Calculated properties

Calculations on MgZn₅Te₆ (magnesium zinc telluride) (space group #156) ((10-10) biaxial strain, ε = +1.6%) with PBEsol yield a theoretical direct gap Eg,dir of 1.081 eV.
With HSE06, we obtain for the Mn-Al-Sn compound MnAlSn (space group #62) ((001) biaxial strain, ε = +1.6%) a theoretical direct gap Eg,dir of 1.881 eV, an elastic strain energy of 4.427 meV atom⁻¹ and a half-trace of the in-plane stress tensor (compression negative) of 2.836 GPa.
Calculations on Ga2Al3P5 (space group C2) (on the lattice of Ga2Al3As5) with HSE06 yield a theoretical direct gap Eg,dir of 2.615 eV.
Calculations on Pb₂ZnS₃ (lead zinc sulfide) (space group #71) with HSE06 yield a theoretical direct gap Eg,dir of 1.682 eV and a harmonic average of the effective mass of holes over crystal directions of 0.278 mₑ.
Calculations on WSSe (space group #187) (applied [1-100]–[0001] shear of +1.2%) with r²SCAN+D3(BJ) yield a theoretical direct gap Eg,dir of 0.975 eV. In the lab, WSSe (alloy, P63/mmc) shows an optical gap of 1.77 eV (1 layer, micro-photoluminescence peak).
With LDA, we obtain for 2H beta-GaSe (P63/mmc starting geometry) a theoretical direct gap Eg,dir of 0.738 eV. Measurements on it find a smallest direct gap of 1.97 eV (powder, diffuse reflectance).
Calculations on c-BAs (+1% [001] uniaxial strain) with GW (G0W0@PBEsol) yield a theoretical direct gap Eg,dir of 4.036 eV. In the lab, unstrained BAs (zinc blende, F-43m) shows a smallest direct gap of 4.12 eV (300 K, spectroscopic ellipsometry).
With DD-RSH-CAM, we obtain for CsRbLi₂Te₂ (cesium rubidium lithium telluride) (space group #99) a theoretical direct gap Eg,dir of 3.624 eV.
Calculations on Ca₄AsBiO (space group #107) (fixed Ca₄AsSbO cell) with HSE06 yield a theoretical direct gap Eg,dir of 1.939 eV.
Calculations on CaLi₂OTe (space group #123) (fixed Li₂CaOSe cell) with BLYP yield a theoretical direct gap Eg,dir of 1.980 eV.
With HSE06, we obtain for Pb₄GeS₄Se (space group #160) (fixed Pb₄SnS₄Se cell) a theoretical direct gap Eg,dir of 1.006 eV.
With HSE06, we obtain for HgCd₂SeTe₂ (space group #8) (applied [001]–[010] shear of +1.12%) a theoretical direct gap Eg,dir of 0.834 eV, an elastic strain energy of 0.286 meV atom⁻¹ and a shear stress τ of 0.247 GPa.